formula	symmetry	system	functional	remark	result	experimental value
Fr2CsHF2	C2/m	-	r²SCAN	-	mass density 5.688 g cm⁻³; average nearest-neighbor distance 3.068 Å; a-axis lattice constant 22.93 Å; b 4.389 Å; c-axis lattice parameter 7.600 Å; ∠(a, c) of the conventional cell 109.4 deg	-
HfVSi2O7	#5	at a pressure of 4.5 GPa	HSE06	-	largest single-site spin moment (m_max) 2.412 Bohr magnetons	-
rubidium tin aluminum fluoride (RbSnAlF6)	#1	-	PBEsol	-	mass density 3.996 g cm⁻³; average nearest-neighbor distance 1.971 Å; b 5.491 Å; c-axis lattice parameter 5.546 Å; avg. NN distance at the Rb site (9 neighbors) 2.949 Å	-
strontium aluminum oxide (SrAl2O4)	#5	(010) in-plane biaxial strain of -1.5%	rigid-ion Morse (force field)	-	volume per atom 13.1 Å3/atom	unstrained SrAl2O4 (P21): volume 13.71 Å³/atom (diffraction)
rhodium silicide (RhSi2)	#225	-	LDA	-	volume per atom 14.6 Å3/atom	-
Cd2Sn2SSe2Te	Pmm2	-	HSE06	-	volume per atom 25.7 Å3/atom	-
Ag3CoAl4	P4/mmm	-	HSE06	-	calculated energy gap 0.00 eV	-
K3BrI2	#164	-	HSE06	-	calculated energy gap 4.81 eV	-
TaTe4	P4/mcc	-	r²SCAN	-	C44 14.55 GPa; Poisson's ratio from the Hill-averaged bulk and shear moduli 0.241; longitudinal wave speed cL in a polycrystal 3.046 km s⁻¹; shear sound speed (polycrystalline) 1.779 km s⁻¹; θD from the mean sound velocity 188.4 K	-
Cd2SiS4	I-42m	+3% uniaxial strain along [100]	LDA	-	strain energy per atom 1.827 meV per atom; uniaxial stress (tension positive) 0.929 GPa	-
ZnZrNi2	P4/mmm	-	r²SCAN	-	ρ0λ within the basal plane 9.173 10⁻¹⁶ Ω m²; ρ0λ along c 10.43 10⁻¹⁶ Ω m²	-
TeS2	C2	+6.75% shear strain between [001] and [010]	rVV10	doubtful: it relaxed to a cell whose proportions differ from the given one's by over 8%	strain energy per atom 10.49 meV per atom; shearing stress 1.827 GPa	-
C15 NaPt2	Fd-3m	-	HSE06	-	heat of formation -0.42 eV atom⁻¹	-
Sr-Al-In compound Sr2AlIn3	#8	-	OFR2	-	mean density of states in a window of roughly ±0.2 eV centred on EF 0.326 states/eV per atom	-
L12 HfPt3	-	-	r²SCAN	-	bulk resistivity at room temperature 7.4 micro-ohm cm	-
Ti-W compound Ti2W	#63	-	PBEsol	-	mean density of states in a window of roughly ±0.2 eV centred on EF 1.317 states/eV per atom	-